GGA-PBEsol predicts that Au$_2$InBi$_3$ (Amm2, orthorhombic) has a ΔE$_f$ of 0.02 eV/atom.
GGA-PBEsol predicts that Ba$_2$SrIn$_3$Sn$_3$H$_3$ (R3, rhombohedral) has an E$_{onset}$ (α = 10 μm⁻¹) of 1.274 eV, a reflectivity at 589 nm of 54.77 %, an index of refraction at 589 nm of 4.790, an imaginary refractive index (589 nm) of 2.972, an index of refraction at 193 nm of 0.674 and an imaginary refractive index (193 nm) of 1.715.
rVV10 gives C$_7$H$_{10}$Se$_5$ (P1, triclinic) a cell volume per atom of 13.0 Å³ per atom.
PET-OMAD-S+D3(BJ) (machine-learned potential) predicts that C10H18Br2N4S2Sn (P-1) has a cell volume per atom of 10.6 Å³ per atom. Experiment gives it a volume of 11.75 Å³/atom (293 K, diffraction).
evGW0@r2SCAN gives HgZn$_5$Se$_2$Te$_4$ (P3m1, trigonal) a theoretical band-gap energy of 0.90 eV.
r²SCAN gives Ca$_4$As$_2$HBr (R-3m, rhombohedral) (R-3m atomic arrangement with 20% mixed pairs) (remark: doubtful: the cell's symmetry or starting geometry may have kept it from a lower structure) a theoretical band-gap energy of 0.00 eV.
HSE gives FeGa$_6$Ge$_2$ (P-62m, hexagonal) a cell volume per atom of 16.5 Å³ per atom.
PET-OMat-S (machine-learned potential) gives MgSnPBi (I2$_1$2$_1$2$_1$, orthorhombic) a bulk elastic modulus of 38 GPa.
GGA-PBEsol predicts that HfSn$_2$PtS$_8$ (C2/m, monoclinic) has a ΔE$_f$ of -0.68 eV/atom.
SevenNet-0 (machine-learned potential) gives Mo2PtSe6 (C2/m) (remark: doubtful: it includes the strain energy of another functional's geometry) a ΔE$_f$ of -0.53 eV/atom.
vdW-DF3-opt1 gives Cs$_3$PO$_2$S$_2$ (Imm2, orthorhombic) an electron band mass of 0.41 m_0.
r2SCAN+D3(BJ) gives 1T-SiTe$_2$ (P-3m1, trigonal) a reflectivity at 589 nm of 39.58 %, an index of refraction at 589 nm of 3.490, an imaginary refractive index (589 nm) of 1.717, an index of refraction at 193 nm of 1.362 and an imaginary refractive index (193 nm) of 2.224.
MS1 predicts that NbFeAs (P-62m) (remark: not the ground state; doubtful: it relaxed to a cell whose proportions differ from the given one's by over 8%) has a ΔE$_f$ of -0.46 eV/atom.
SCAN gives ZrCu$_2$Sn (P6$_3$/mmc, hexagonal) (-3.6% (0001) biaxial strain) a theoretical band-gap energy of 0.00 eV.
MACE-MPA-0+D3(BJ) (machine-learned potential) predicts that Mg$_2$Zn$_2$S$_3$Te (R3m, rhombohedral) has a lowest q = 0 optical phonon frequency ν$_{opt}$ (minus sign if imaginary) of 24.07 cm^-1.
DFT-LDA gives NaTaF6 (Fm-3m) (+2% biaxial strain in the (111) plane) a theoretical band-gap energy of 6.44 eV.
HSE predicts that Cs$_6$OSe$_2$ (P-3m1, trigonal) (P = 0.5 GPa) has a theoretical band-gap energy of 2.85 eV.
PET-MAD-S 1.6 (machine-learned potential) predicts that MgHgSeTe (Pmm2, orthorhombic) has a cell volume per atom of 31.2 Å³ per atom.
GGA-PBEsol predicts that Rh8Cu (I4/mmm) has a density of states N(E) averaged over approximately E$_F$ ± 0.2 eV of 1.669 states/eV per atom.
r²SCAN gives Sc$_6$RuSe$_2$ (P-62m, hexagonal) (at the lattice parameters of Sc$_6$RuTe$_2$) a density of states N(E) averaged over approximately E$_F$ ± 0.2 eV of 0.998 states/eV per atom.
rev-vdW-DF2 predicts that Hf$_2$VSe$_4$Te$_2$ (P3m1, trigonal) has a density of states N(E) averaged over approximately E$_F$ ± 0.2 eV of 0.293 states/eV per atom, a spin polarization P close to the Fermi level of 5.48 % and a maximum local spin moment of 0.978 Bohr magnetons.
GGA-PBEsol predicts that Cd$_2$LuPt (Cmcm, orthorhombic) (remark: without LO-TO splitting) has a highest optical phonon frequency at Γ of 159 cm^-1.
r²SCAN gives Cu2In2SnSb (R3m) a mass per unit volume of 7.602 g cm⁻³, a mean nearest-neighbour (NN) spacing of 2.734 Å, a lattice parameter a of 4.469 Å, a length of lattice vector c of 22.63 Å and an average distance from the Cu site to its 8 nearest neighbors of 2.769 Å.
HSE predicts that NbTa$_5$Mo$_6$ (Immm, orthorhombic) (shear strain of +3.6% between the [001] and [010] directions) has a density of states N(E) averaged over approximately E$_F$ ± 0.4 eV of 0.625 states/eV per atom.
r²SCAN predicts that MgCd$_2$S$_2$Se (I4mm, tetragonal) has a cell volume per atom of 20.5 Å³ per atom.
r²SCAN predicts that Mg2Hf2Pt4SbAs3 (C2) (-2.4% biaxial strain in the (001) plane) has a ΔE vs. the undeformed cell of 15.10 meV atom⁻¹ and an avg. in-plane stress (+ = tension) of -5.386 GPa.
r²SCAN gives Ag$_3$P$_{11}$ (Cm, monoclinic) (-1% (100) biaxial strain) a cell volume per atom of 20.1 Å³ per atom. In the lab, unstrained Ag3P11 (Cm) shows a volume of 20.31 Å³/atom (diffraction).
LDA+U gives NiPt$_3$O$_8$ (P-3m1, trigonal) (+2.25% (0001) biaxial strain) an orientationally averaged effective hole mass (harmonic average) of 2.484 m_0, a ΔE vs. the undeformed cell of 14.87 meV atom⁻¹ and an avg. in-plane stress (+ = tension) of 10.04 GPa.
HSE predicts that CaAg$_2$Si$_2$ (I4/mmm, tetragonal) (-1.2% (100) biaxial strain) has a theoretical band-gap energy of 0.00 eV.
vdW-DF gives Y$_2$C$_3$N$_6$ (C2/m, monoclinic) (remark: doubtful) an orientationally averaged effective hole mass (harmonic average) of 1.562 m_0.
HSE predicts that wadsleyite (Mg2SiO4) (Imma) has a theoretical direct band gap of 6.646 eV. Measurements on Mg2SiO4 (forsterite, Pnma) find an optical gap of 7.5 eV (single crystal, onset of absorption, possibly excitonic, band gap may be higher, optical transmission).
r²SCAN gives FeIn$_4$ (Im-3m, cubic) a lattice parameter a of 6.180 Å, a mass per unit volume of 7.249 g cm⁻³ and a mean nearest-neighbour (NN) spacing of 2.676 Å.